{"formula": "cubic NbOs2", "sg": "Fd-3m", "xc": "SCAN", "density of states within about 0.2 eV of the Fermi level [states/eV per atom]": 0.925}
{"formula": "FeI2", "case": "sheet, -2.4% biaxial strain in its plane", "xc": "PW91", "density of states within about 0.2 eV of the Fermi level [states/eV per atom]": 0.986, "spin polarisation near the Fermi level [%]": -98.59, "largest spin moment on one atom [μB]": 3.292, "energy relative to the unstrained cell [meV/atom]": 8.204, "mean in-plane stress, positive in tension [N/m]": -1.144}
{"formula": "cubic MoCo2", "sg": "Fd-3m", "xc": "RPBE", "density of states within about 0.2 eV of the Fermi level [states/eV per atom]": 1.620, "spin polarisation near the Fermi level [%]": -22.49, "largest spin moment on one atom [μB]": 0.622}
{"formula": "monoclinic Ni3Sn2Sb2", "sg": "C2/m", "case": "-2% biaxial strain in the (100) plane", "xc": "PBE", "density of states within about 0.2 eV of the Fermi level [states/eV per atom]": 0.423}
{"formula": "orthorhombic Pd3Au2InSn2", "sg": "Pmm2", "xc": "rVV10", "density of states within about 0.2 eV of the Fermi level [states/eV per atom]": 0.330}
{"formula": "Sr2TiRuO6", "sg": "P4/mmm", "case": "+3% biaxial strain in the (001) plane", "xc": "LDA", "density of states within about 0.2 eV of the Fermi level [states/eV per atom]": 0.337}
{"formula": "monoclinic NbW2Mo3", "sg": "C2/m", "case": "-1.6% biaxial strain in the (010) plane", "xc": "rev-vdW-DF2", "density of states within about 0.2 eV of the Fermi level [states/eV per atom]": 0.471}
{"formula": "orthorhombic WGe2O6", "sg": "C222", "xc": "PBE", "density of states within about 0.2 eV of the Fermi level [states/eV per atom]": 0.188}
{"formula": "tetragonal WB", "case": "+1.6% biaxial strain in the (001) plane", "xc": "SCAN", "density of states within about 0.2 eV of the Fermi level [states/eV per atom]": 0.287}
{"formula": "omega-phase Zr", "xc": "PBEsol", "density of states within about 0.2 eV of the Fermi level [states/eV per atom]": 0.956}
{"formula": "ZrTa3WC5", "sg": "Cm", "case": "-0.75% biaxial strain in the (010) plane", "xc": "PBEsol", "density of states within about 0.2 eV of the Fermi level [states/eV per atom]": 0.324, "energy relative to the unstrained cell [meV/atom]": 2.632, "mean in-plane stress, positive in tension [GPa]": -5.047}
{"formula": "orthorhombic Ga3AlN2As2", "sg": "Cmm2", "case": "on the lattice of Ga3AlN2P2", "xc": "PBE", "density of states within about 0.2 eV of the Fermi level [states/eV per atom]": 0.114}
{"formula": "trigonal HfZrCN", "sg": "P3m1", "case": "on the lattice of HfMoCN", "xc": "PBE", "density of states within about 0.2 eV of the Fermi level [states/eV per atom]": 0.444, "mean Fermi velocity [10⁵ m/s]": 4.060, "Drude plasma energy (mean over directions) [eV]": 4.439, "Drude plasma energy (in the basal plane) [eV]": 3.786, "Drude plasma energy (along c) [eV]": 5.518, "resistivity times mean free path, ρλ (mean over directions) [10⁻¹⁶ Ω m²]": 11.61}
{"formula": "hexagonal Pd6GeSi2", "sg": "P-62m", "xc": "LAK", "density of states within about 0.2 eV of the Fermi level [states/eV per atom]": 0.187}
{"formula": "tetragonal LaCa", "sg": "P4/mmm", "xc": "PBEsol", "density of states within about 0.2 eV of the Fermi level [states/eV per atom]": 1.570, "mean Fermi velocity [10⁵ m/s]": 3.184}
{"formula": "trigonal GaInSb2", "sg": "P3m1", "xc": "r²SCAN", "density of states within about 0.2 eV of the Fermi level [states/eV per atom]": 0.010}
{"formula": "monoclinic Cd2MnZnO4", "sg": "Cm", "xc": "PBE", "density of states within about 0.2 eV of the Fermi level [states/eV per atom]": 0.125, "spin polarisation near the Fermi level [%]": 69.52, "largest spin moment on one atom [μB]": 4.241}
{"formula": "trigonal Hf3Ru3BiAs2", "sg": "P3", "xc": "PBE", "density of states within about 0.2 eV of the Fermi level [states/eV per atom]": 0.469}
{"formula": "orthorhombic PbSnSbCl", "sg": "Amm2", "xc": "SCAN", "density of states within about 0.2 eV of the Fermi level [states/eV per atom]": 0.333, "mean Fermi velocity [10⁵ m/s]": 6.867}
{"formula": "orthorhombic RuFe5Pt2", "sg": "Cmmm", "case": "+2.25% shear strain between [100] and [010]", "xc": "LDA", "density of states within about 0.2 eV of the Fermi level [states/eV per atom]": 1.458, "spin polarisation near the Fermi level [%]": -0.93, "largest spin moment on one atom [μB]": 2.651}
{"formula": "trigonal HfZrCrN3", "sg": "P3m1", "xc": "r2SCAN+rVV10", "density of states within about 0.2 eV of the Fermi level [states/eV per atom]": 0.294, "spin polarisation near the Fermi level [%]": -9.37, "largest spin moment on one atom [μB]": 2.447}
{"formula": "cubic LiSnBi", "sg": "F-43m", "xc": "PBEsol", "density of states within about 0.2 eV of the Fermi level [states/eV per atom]": 0.359, "mean Fermi velocity [10⁵ m/s]": 6.055}
{"formula": "Hf4N3", "sg": "I4/mmm", "case": "+1% biaxial strain in the (001) plane", "xc": "vdW-DF-cx", "density of states within about 0.2 eV of the Fermi level [states/eV per atom]": 0.466}
{"formula": "rock-salt CrN", "case": "on the lattice of VN", "xc": "PBEsol", "density of states within about 0.2 eV of the Fermi level [states/eV per atom]": 1.276, "mean Fermi velocity [10⁵ m/s]": 2.217, "spin polarisation near the Fermi level [%]": 66.20, "largest spin moment on one atom [μB]": 2.082, "observed": "unstrained CrN (Fm-3m): ordered moment = 2.4 μB (for Cr, in the orthorhombic phase below the Néel point, by neutron diffraction)"}